{"compound": "ordered Ta0.5Nb1.5CN", "space_group": "Pmm2", "method": "LDA", "remark": "doubtful: it includes the strain energy of another functional's geometry", "formation energy [eV per atom]": -0.9}
{"compound": "HfSi2O6", "space_group": "C2", "method": "MACE-MPA-0 (machine-learned potential)", "formation energy [eV per atom]": -3.1}
{"compound": "ordered Cs0.5Rb0.5MgBr1.5I1.5", "space_group": "P-6m2", "method": "r2SCAN", "remark": "doubtful: it includes the strain energy of another functional's geometry", "formation energy [eV per atom]": -1.8}
{"compound": "fluorite-type PtAl2", "space_group": "Fm-3m", "method": "PET-MAD-S 1.6 (machine-learned potential)", "formation energy [eV per atom]": -1.0, "experimental value": "formation enthalpy -252 kJ/mol (quoted from the de Boer and Pretorius compilations)"}
{"compound": "Al2O3", "space_group": "R3m", "method": "LDA", "remark": "doubtful: it includes the strain energy of another functional's geometry", "formation energy [eV per atom]": -3.4, "experimental value": "Al2O3 (α, R-3c): formation enthalpy -1675.7 kJ/mol"}
{"compound": "ordered MoTe0.75S1.25", "space_group": "Cm", "method": "LDA", "remark": "doubtful: it includes the strain energy of another functional's geometry", "formation energy [eV per atom]": -0.8}
{"compound": "Ti2Cl3Br3", "space_group": "R3", "system": "sheet, 1 layer", "method": "PBE+D3(BJ)", "formation energy [eV per atom]": -1.5}
{"compound": "SnPbSeS", "space_group": "I-4m2", "method": "r2SCAN", "remark": "doubtful: it includes the strain energy of another functional's geometry", "formation energy [eV per atom]": -0.5}
{"compound": "Ag3In2BiO6", "space_group": "C2/m", "method": "revPBE+D3(BJ)", "formation energy [eV per atom]": -0.9}
{"compound": "VTaC2", "space_group": "P4/mmm", "method": "PET-OMat-S (machine-learned potential)", "formation energy [eV per atom]": -0.5}
{"compound": "ScTiAl2O6", "space_group": "R3", "method": "MACE-MPA-0 (machine-learned potential)", "formation energy [eV per atom]": -3.2}
{"compound": "half-Heusler ZrPtSn", "method": "r2SCAN+D3(BJ)", "remark": "doubtful: it includes the strain energy of another functional's geometry", "formation energy [eV per atom]": -1.2}
{"compound": "NbWSe4", "space_group": "Cm", "system": "two-dimensional structure, thickness 1 layer", "method": "rev-vdW-DF2", "formation energy [eV per atom]": -0.6}
{"compound": "layered perovskite Cs3Sb2Br9", "method": "SevenNet-l3i5 (machine-learned potential)", "formation energy [eV per atom]": -1.3}
{"compound": "Ni3RuSi8", "space_group": "Pm-3m", "method": "r2SCAN", "remark": "doubtful: it includes the strain energy of another functional's geometry", "formation energy [eV per atom]": -0.4}
{"compound": "SrSnP", "space_group": "P4/nmm", "method": "MACE-MPA-0 (machine-learned potential)", "formation energy [eV per atom]": -0.8}